GFN1-xTB (tight binding) gives B4N3P (Amm2) a volume per atom of 10 Å³/atom.

PET-OMat-S (machine-learned potential) predicts that B4CrMo (P-6m2) has an E_f of -0.4 eV per atom.

r2SCAN predicts that alpha-Ga4GeO8 (C2/m) (strained +6.75% in shear between [010] and [001]) has a calculated direct band gap of 2.941 eV.

PET-MAD-S 1.6 (machine-learned potential) predicts that AuITe2 (Pmma) (+0.5% [001] uniaxial strain) has a volume per atom of 32 Å³/atom. When unstrained AuITe2 (Pmma) is measured, the volume is 30.24 Å³/atom (diffraction).

PBE predicts that Ge2N2O (Cmc21) (+1% equibiaxial strain in (100)) has a volume per atom of 14 Å³/atom. In experiments on unstrained Ge2N2O (Cmc21), the volume is 13.68 Å³/atom (diffraction).

PET-MAD-S 1.6 (machine-learned potential) gives InNaY2Zn8 (Pmm2) a GH of 27.67 GPa, an E_VRH of 72.22 GPa, a Poisson's ratio from the Hill-averaged bulk and shear moduli of 0.305, a longitudinal wave speed cL in a polycrystal of 3.978 km/s, a polycrystalline transverse sound velocity of 2.107 km/s and an elastic Debye temperature θD of 264.5 K.

PBEsol predicts that CaMgNH (I41md) has a calculated band gap of 1.6 eV.

LAK gives BiCdGeN (P3m1) a density of states within about 0.2 eV of the Fermi energy of 0.107 states/eV per atom.

WC gives CsCl-type AlRu a density of states within about 0.2 eV of the Fermi energy of 0.768 states/eV per atom and a Fermi-surface average of vF of 5.721 10⁵ m/s.

PBE predicts that Os (P63/mmc) has a cell parameter a of 2.754 Å, a unit-cell edge length c of 4.347 Å, a volumetric mass density of 22.13 g/cc, a ⟨dNN⟩ of 2.693 Å, a minimum first-shell distance around Os of 2.693 Å and a maximum first-shell Os–neighbour separation r_max of 2.754 Å. When Os (P63/mmc) is measured, a = 2.724 Å and the density is 22.5 g/cm³ (hexagonal).

r2SCAN gives CoCuNb (Imma) a calculated band gap of 0.0 eV.

r2SCAN gives a sheet of InGaSSe (-1% biaxial strain in its plane) a conduction-band effective mass of 0.24 m0.

PBEsol gives Pb3S4Zn (R-3m) (at a pressure of 6 GPa) a volume per atom of 21 Å³/atom.

PET-OMat-S (machine-learned potential) predicts that Mo2N5W3 (Amm2) (+1.6% equibiaxial strain in (100)) has a volume per atom of 10 Å³/atom.

rev-vdW-DF2 gives MoTe4W (P-6m2) (-2.4% equibiaxial strain in (0001)) a cell parameter a of 3.450 Å, a unit-cell edge length c of 14.27 Å, a volumetric mass density of 8.924 g/cc, a ⟨dNN⟩ of 2.721 Å, a minimum first-shell distance around W of 2.724 Å and a maximum first-shell W–neighbour separation r_max of 2.724 Å.

PET-OMat-S (machine-learned potential) predicts that Mg2CdPb (F-43m) has a volume per atom of 25 Å³/atom.

Stillinger-Weber (force field) predicts that wurtzite HgSe (P63mc) has an elastic stiffness c44 of 17.02 GPa, a Poisson's ratio from the Hill-averaged bulk and shear moduli of 0.337, a longitudinal wave speed cL in a polycrystal of 3.050 km/s, a polycrystalline transverse sound velocity of 1.511 km/s and an elastic Debye temperature θD of 166.0 K. Measurements on HgSe (F-43m) find a Poisson's ratio of 0.361 (isotropic average of measured elastic constants). Measurements on HgSe (zincblende, F-43m) find a Debye temperature of 151 K (from elastic constants, low-temperature limit).

PBEsol predicts that Pt3Th (Pm-3m) has a density of states within about 0.2 eV of the Fermi energy of 0.553 states/eV per atom, a Fermi-surface average of vF of 2.033 10⁵ m/s, a GH of 55.21 GPa, an E_VRH of 151.8 GPa, an elastic stiffness c11 of 280.2 GPa and an elastic stiffness c12 of 162.6 GPa.

PBE+D3(BJ) predicts that 2H-NbSe2 (P63/mmc) (+1% biaxial strain in the (0001) plane) has a density of states within about 0.2 eV of the Fermi energy of 0.892 states/eV per atom, a strain energy of 2.225 meV/atom and a mean biaxial stress (tension positive) of 1.903 GPa.

HSE06 gives Ge2PbSe3 (Immm) a calculated band gap of 0.2 eV.

PBE+D3(BJ) predicts that S5Se3Ta2W2 (Cm) has a cell parameter a of 25.13 Å, a cell parameter along the b axis of 3.281 Å, a unit-cell edge length c of 5.680 Å, a volumetric mass density of 8.194 g/cc, a ⟨dNN⟩ of 2.454 Å and a conventional unit cell angle β of 102.8 degrees.

PBEsol predicts that GeSb2SnTe5 (Cm) (+1% equibiaxial strain in (010)) has a maximum first-shell Te–neighbour separation r_max of 3.346 Å and a (010) out-of-plane strain of -0.038 %.

HSE06+D3(BJ) predicts that PbS6Zn5 (P3m1) has a calculated band gap of 1.3 eV.

BLYP gives Bi2CaPb (P4/mmm) (remark: without LO-TO splitting) an ω_max(Γ) of 109 cm⁻¹.

rev-vdW-DF2 gives B7N8Sc (Amm2) a harmonic average of the effective mass of holes over crystal directions of 4.913 m0.

PBEsol gives AgAuLiSn (F-43m) (remark: doubtful) a Fermi-surface average of vF of 11.51 10⁵ m/s.

PBEsol gives BaO2 (Cmmm) an E_f of -1.8 eV per atom. In the lab, BaO2 (I4/mmm) shows a formation enthalpy of -634.3 kJ/mol (single crystal, 298 K).

rev-vdW-DF2 predicts that Fe3CoTe4 (P-4m2) (+3% biaxial strain in the (001) plane) has a cell parameter a of 3.792 Å, a unit-cell edge length c of 12.26 Å, a volumetric mass density of 6.944 g/cc, a ⟨dNN⟩ of 2.532 Å, a minimum first-shell distance around Te of 2.476 Å and a maximum first-shell Te–neighbour separation r_max of 2.589 Å.

PBE predicts that HfZrC2O8 (I-4m2) (at 6 GPa) (remark: doubtful: the k-points may have missed a band edge, or a crossing of bands) has a harmonic average of the effective mass of holes over crystal directions of 2.093 m0.

PBE gives CdPbBi2 (P-4m2) an E_f of 0.1 eV per atom.

r²SCAN0 gives AsIn3PSb (P3m1) a calculated direct band gap of 0.820 eV.

PBE+D3(BJ) gives Hf2SSe3 (P3m1) (-1% equibiaxial strain in (0001)) a (0001) out-of-plane strain of 0.380 %.